Compound; Space group; System; measured; Functional; Remark; Result
Zr₄PtIn₃; No. 123; -; -; DFT (PBEsol); -; cell volume per atom 20 Å^3/atom
Nb₃VGa₂C₂; No. 156; Ge-on-Ga substitution (Ge_Ga) (next to 6 Ga, 3 Nb and 3 V), 1 of 8 replaced; -; hybrid DFT (HSE06); -; substitution energy 0.1 eV
RhIn₂S₄; No. 74; neutral In self-interstitial (Inᵢ), cell size N_atoms = 28; -; DFT (PBEsol); -; electronic DOS in a window of about ±0.4 eV centered on the Fermi energy 0.182 states/eV per atom
Ba₃SrTa₂O₉; No. 176; F-on-O substitution (FO) (5-fold site), 1 of 18 replaced; -; r²SCAN+D3(BJ)-ATM; doubtful: a missing or small moment may come from starting with too little spin, or none; "theoretical largest gap near E_F 4.066 eV; theoretical electronic gap between occupied and empty levels 0.000 eV"
CaY4Rh5; P4/mmm; -; -; SevenNet-0 (machine-learned potential); -; "shear modulus (VRH average) 28.93 GPa; Hill Young's modulus E_H 78.08 GPa; C11 126.2 GPa; C12 69.93 GPa; C13 66.74 GPa; C33 120.3 GPa"
LiCu₂Si(110) slab; No. 225; 8.0 Å thick film; -; WC; doubtful: it includes the strain energy of another functional's geometry; surface energy 1.2 J m-2
Mg7InSn2; I4/mmm; (100) surface, 4.8 Å film; -; DFT (r2SCAN); -; electronic DOS in a window of about ±0.2 eV centered on the Fermi energy 0.478 states/eV per atom
Li₃TaO₄(010) slab; No. 12; 6.1 Å thick film; bulk Li3TaO4 (alloy, Fm-3m): smallest direct gap 4.95 eV (diffuse reflectance); DFT (PBEsol); -; theoretical direct gap E_g,dir 4.353 eV
MgHgSe₂; No. 1; Sb-on-Hg substitution (SbHg) (site 1 of 2), 1 of 8 replaced; -; OFR2; doubtful: it includes the strain energy of another functional's geometry; substitution energy 1.2 eV
Mg2B; C2/m; S substituting for B, 1 in 18; -; r²SCAN-L; doubtful: it includes the strain energy of another functional's geometry; substitution energy 1.0 eV
AlB2-type ScB₂; -; -; -; BEEF-vdW; -; electronic DOS in a window of about ±0.4 eV centered on the Fermi energy 0.289 states/eV per atom
Zn₃Al(11-20) slab; No. 166; 7.0 Å thick film; -; DFT (r2SCAN); -; theoretical E_g 0.0 eV
W₂Cr; -; film, in (101) orientation,, ~12 Å thick ({310} of the parent cubic lattice), outermost W replaced by Si; -; DFT (PBEsol); -; work function φ 4.6 eV
Cs₃RbNa₂As₂; No. 156; -; -; hybrid DFT (HSE06); -; theoretical E_g 0.7 eV
Y₂Pt₄InGa₃; No. 115; -; -; r²SCAN+SOC; -; electronic DOS in a window of about ±0.4 eV centered on the Fermi energy 0.460 states/eV per atom
MgCdZnTe₃(100) slab; No. 44; 8.9 Å thick film; -; DFT (r2SCAN); -; electron affinity 3.4 eV